| Crystal | Symmetry | Case | Functional | Remark | Result | measured |
|---|---|---|---|---|---|---|
| ScInN2 | Pmm2 | - | PET-MAD-S 1.6 (machine-learned potential) | - | cell volume per atom 11.9 Å³ per atom | - |
| wurtzite InSb | - | - | PET-OMat-S (machine-learned potential) | - | cell volume per atom 36.5 Å³ per atom | InSb (F-43m): volume = 33.85 Å³/atom (diffraction) |
| LaNiAl₃ | I4mm | - | DFT-PBE | - | in-plane ρλ product 13.31 10⁻¹⁶ Ω m²; bulk resistivity × MFP, c direction 14.58 10⁻¹⁶ Ω m²; Hill-averaged Poisson ratio 0.268; aggregate compressional wave velocity VP 5.575 km s⁻¹; shear sound speed (polycrystalline) 3.140 km s⁻¹; elastic Debye temperature θD 386.9 K | - |
| Cs₂LiLaF₆ | Fm3̄m | - | DFT-PBEsol | doubtful | directionally averaged hole effective mass (harmonic mean) 3.118 m_0 | - |
| ordered Ge₀.₂₅Si₀.₇₅O₂ | P4̄m2 | under 3 GPa pressure | DFT-PBE | doubtful | directionally averaged hole effective mass (harmonic mean) 1.843 m_0 | - |
| Fe₂Co₂Ni | R3m | -3% equibiaxial strain in (0001) | MEAM (force field) | - | strain-induced change in total energy 25.04 meV per atom; mean biaxial stress (tension positive) -12.61 GPa | - |
| Cr₂HfCN₂ | P3m1 | - | DFT-PBE | - | formation energy -0.62 eV per atom | - |
| Al₂InGaO₆ | P3̄m1 | +0.75% uniaxial deformation along [0001] | CHGNet 0.3.0 (machine-learned potential) | - | cell volume per atom 10.6 Å³ per atom | - |
| NaZnO₄ | P2/m | +1.5% uniaxial deformation along [010] | DFT (LDA) | - | cell volume per atom 10.2 Å³ per atom | - |
| Mg₂SnSe₆O | - | two-dimensional structure | DFT-HSE06 | - | calculated energy gap 2.48 eV | - |
| SrC₂N₂S₂ | C2/c | - | GLLB-SC | - | calculated energy gap 6.25 eV | - |
| thortveitite-type Sc₂Si₂O₇ | - | - | GW (G0W0@PBE) | - | calculated lowest direct bandgap 7.392 eV | - |
| Fe2Ni3Ga3Ge2 | Cmcm | - | DFT-PBE | - | formation energy -0.24 eV per atom | - |
| lanarkite-type Pb₂MoO₅ | - | -2% uniaxial deformation along [010] | LAK | - | electron band mass 1.00 m_0 | - |
| Cr2ZrCN2 | I4mm | -1.2% biaxial strain in the (001) plane | DFT-r2SCAN | - | unit-cell edge length a 3.060 Å; c-axis length 13.11 Å; volumetric mass density 6.364 g/cm3; average nearest-neighbor distance 2.071 Å; shortest center-to-vertex distance in the Cr coordination polyhedron 1.980 Å; longest Cr bond length in the first coordination shell 2.221 Å | - |
| Ga₂In₃P₃As₂ | Imm2 | - | DFT-PBE | doubtful: the gap is so narrow that the bands may be crossed or inverted | calculated energy gap 0.13 eV | - |
| Ag3Au5 | I4/mmm | - | EAM (force field) | - | cell volume per atom 16.8 Å³ per atom | - |
| GaN | - | -1.2% equibiaxial strain in (112̄0) | GFN1-xTB (tight binding) | - | strain-induced change in total energy 2.386 meV per atom; mean biaxial stress (tension positive) -2.487 GPa | - |
| MnIrAl₂ | P4/mmm | - | SevenNet-0 (machine-learned potential) | - | elastic stiffness constant C44 82.91 GPa; Hill-averaged Poisson ratio 0.340; aggregate compressional wave velocity VP 5.330 km s⁻¹; shear sound speed (polycrystalline) 2.622 km s⁻¹; elastic Debye temperature θD 368.4 K | - |
| MnTiO₃ | R3c | -1.5% equibiaxial strain in (0001) | DFT-r2SCAN | - | net spin moment 0.00 Bohr magnetons per atom | - |
| HfNbN₂ | P6̄m2 | - | DFT (LDA) | - | formation energy -1.79 eV per atom | - |
| CsLiCrO₄ | F4̄3m | +3% equibiaxial strain in (111) | DFT-PBE | - | calculated lowest direct bandgap 2.896 eV | - |
| Al₃Te₄ | Fd3̄m | using the In₃Te₄ cell parameters | DFT-PBEsol | - | average nearest-neighbor distance 2.908 Å; mean first-shell distance at the Al site 2.948 Å | - |
| CuPt-ordered In₀.₅Ga₀.₅Sb | - | - | DFT-PBE | - | formation energy -0.12 eV per atom | - |
| W₃Se₅S | - | two-dimensional structure, in-plane strain: +0.5%, biaxial | HSE06@PBE | doubtful | ionization potential (IP) 5.25 eV | - |
| HfZr2Nb2N5 | I4mm | - | DFT-PBEsol | - | DOS near EF (about ±0.2 eV) 0.344 states/eV per atom | - |
| Bi₃SbSe₆ | - | two-dimensional structure | DFT-HSE06 | - | calculated lowest direct bandgap 1.566 eV | - |
| TiNbAl₂ | Fm3̄m | - | optB88-vdW | - | DOS near EF (about ±0.2 eV) 1.036 states/eV per atom; average Fermi velocity 3.227 10⁵ m/s | - |
| HgFeAl₄Se₈ | F4̄3m | - | PET-OMat-S+D3(BJ) (machine-learned potential) | - | cell volume per atom 21.8 Å³ per atom | - |
| ScYO₃ | R32 | - | DFT-PBEsol | - | electron band mass 2.14 m_0 | - |
| Ga3AlPBi3 | Cm | - | AM05 | - | cell volume per atom 29.1 Å³ per atom | - |
| Fe₂CoPdNi₄ | Pmmm | - | DFT-PBEsol | - | formation energy -0.04 eV per atom | - |